DFT results

When trigonal ordered Cd0.5Zn0.5S0.75Se0.25 (P3m1, No. 156) is calculated with rev-vdW-DF2, the calculated VBM–CBM gap is 0.93 eV.
When trigonal Sn2PbSe3 (P-3m1, No. 164) is calculated with HSE06, the calculated VBM–CBM gap is 0.15 eV.
When tetragonal Zn4RbAs3 (P4/mmm, No. 123) is calculated with HSE06, the calculated VBM–CBM gap is 0.72 eV. In the lab, it shows a band gap of 0.58 eV (polycrystal, Arrhenius fit of intrinsic resistivity above 595 K).
We ran revPBE on rock-salt cadmium telluride (Fm-3m, No. 225) (-1.5% equibiaxial strain in (001)) and found that its calculated VBM–CBM gap is 0.00 eV. Experiment gives unstrained CdTe (F-43m) a band gap of 1.49 eV (300 K).
We ran LDA on rhombohedral TiMg2GeO6 (R3, No. 146) (uniaxial strain ∥ [0001]: -0.8%) and found that its calculated VBM–CBM gap is 3.19 eV.
When monoclinic NbBiBr8 (C2/m, No. 12) (-1.5% equibiaxial strain in (001)) is calculated with LDA, the calculated VBM–CBM gap is 0.61 eV.
We ran PBE+D3(BJ) on orthorhombic zinc indium selenide (Aem2, No. 39) and found that its calculated VBM–CBM gap is 0.90 eV. Experiment gives ZnIn2Se4 (defect chalcopyrite, I-4) a band gap of 1.82 eV (298 K).
We ran HSE06 on cubic GeTiO3 (Pm-3m, No. 221) and found that its calculated VBM–CBM gap is 3.18 eV.
We ran HSE06@PBE on gallium(III) nitride (uniaxial strain ∥ [11-20]: +0.5%) and found that its calculated VBM–CBM gap is 3.18 eV. In experiments on unstrained GaN (2H, P63mc), the band gap is 3.39 eV (300 K).
We ran PBE on rhombohedral LaGaO3 (R-3c, No. 167) (+2.4% equibiaxial strain in (0001)) and found that its calculated VBM–CBM gap is 2.93 eV. In the lab, unstrained LaGaO3 (orthorhombic perovskite, Pnma) shows a band gap of 4.4 eV.
When rhombohedral ordered LiTa0.5Nb0.5O3 (R3, No. 146) (at 6 gigapascals) is calculated with HSE06@PBE, the calculated VBM–CBM gap is 5.59 eV.
We ran GW (G₀W₀@PBEsol) on rhombohedral GaAlO3 (R3c, No. 161) and found that its calculated VBM–CBM gap is 6.53 eV. As measured, GaAlO3 (alloy, R-3c) has a band gap of 6.45 eV (film, XPS energy-loss onset).
We ran revPBE+SOC on an ultrathin sheet of WSTe and found that its calculated VBM–CBM gap is 1.12 eV.
When MgZnO2 (P3m1) (at 8 GPa) is calculated with HSE06@PBE, the calculated VBM–CBM gap is 3.79 eV. When Mg0.5Zn0.5O (alloy) is measured, the band gap is 4.5 eV (film).
When Ga2PCl (R3m) is calculated with PBE0@PBE, the calculated VBM–CBM gap is 2.96 eV.
We ran PBE on tetragonal GeWO5 (I4mm, No. 107) (at 4 gigapascals) and found that its calculated VBM–CBM gap is 1.88 eV.
We ran LDA on baddeleyite-type titania (P21/c, No. 14) (at 10 gigapascals) and found that its calculated VBM–CBM gap is 2.10 eV. When TiO2 (anatase, I41/amd) at ambient pressure is measured, the band gap is 3.2 eV.
We ran HSE06@PBE on monoclinic ordered Sn0.25Ge0.75Se0.5Te0.5 (Pm, No. 6) and found that its calculated VBM–CBM gap is 0.86 eV.
We ran WC on trigonal Al2GaSb3 (P3m1, No. 156) (+0.8% equibiaxial strain in (10-10)) and found that its calculated VBM–CBM gap is 0.37 eV.
When orthorhombic Ga2AsCl (Pmn21, No. 31) (+2% equibiaxial strain in (001)) is calculated with HSE06@PBE, the calculated VBM–CBM gap is 1.27 eV.
When orthorhombic manganese(II) telluride (Cmc21, No. 36) (uniaxial strain ∥ [010]: +1.5%) is calculated with HSEsol (remark: doubtful: the step to a band edge, which was taken from another method's bands, may not hold here), the calculated VBM–CBM gap is 2.86 eV. In experiments on unstrained MnTe (hexagonal, P63/mmc), the optical gap is 1.25 eV (300 K, optical absorption and reflection).
When orthorhombic GeSi2O6 (C222, No. 21) is calculated with PBE0, the calculated VBM–CBM gap is 7.11 eV.
We ran PBEsol on trigonal ordered K1.5Na0.5WO3 (P-3, No. 147) and found that its calculated VBM–CBM gap is 1.99 eV.
When orthorhombic Zr2PbBaO6 (Amm2, No. 38) (at 9 gigapascals) is calculated with PBE, the calculated VBM–CBM gap is 3.58 eV.